Simulation summary

In the lab, Cd0.25Zn0.75Se (alloy, F-43m) shows a band gap of 2.46 eV (film, 15 K, photoluminescence). DFT-PBEsol gives Sb incorporated on the Zn sublattice (site 1 of 2) in ordered Cd0.25Zn0.75Se in P-4m2 (8.33% Sb substitution) a computed largest gap near EF of 0.228 eV and a computed energy of the lowest unoccupied state relative to the highest occupied state of 0.000 eV.

r2SCANh gives In3Al2NP4 in Cm a computed largest gap near EF of 0.929 eV and a computed energy of the lowest unoccupied state relative to the highest occupied state of 0.929 eV.

DD-r2SCANH gives a neutral Cd vacancy (site 2 of 5) in PbCd5S2Se4 in Cm (calculated in a cell of 36 atoms) a computed largest gap near EF of 2.155 eV and a computed energy of the lowest unoccupied state relative to the highest occupied state of 2.155 eV.

AK13 gives Mn incorporated on the In sublattice in indium disilicate in C2/m (sublattice concentration 1/6) (remark: doubtful) a computed largest gap near EF of 1.875 eV.

r2SCAN+rVV10 gives ordered MoS0.75Se0.5Te0.75 in Pm a computed largest gap near EF of 0.797 eV and a computed energy of the lowest unoccupied state relative to the highest occupied state of 0.797 eV.

As measured, SiC (P63mc) has a band gap of 2.86 eV (6H, 298 K, indirect). HISS predicts that 6H-silicon carbide in P63mc has a computed largest gap near EF of 3.455 eV and a computed energy of the lowest unoccupied state relative to the highest occupied state of 3.455 eV.

As measured, undoped InSe (R3m) has a band gap of 1.22 eV (modulated reflectance at room temperature). r2SCAN+rVV10 gives Al incorporated on the In sublattice (site 2 of 2) in γ-indium monoselenide (12.5% Al substitution) a computed largest gap near EF of 1.006 eV and a computed energy of the lowest unoccupied state relative to the highest occupied state of 1.006 eV.

When undoped ZrO2 (tetragonal, P42/nmc) is measured, the band gap is 5.8 eV. MS-PBEl predicts that Re incorporated on the Zr sublattice in t-zirconia (sublattice concentration 1/16) has a computed largest gap near EF of 2.107 eV and a computed energy of the lowest unoccupied state relative to the highest occupied state of 0.305 eV.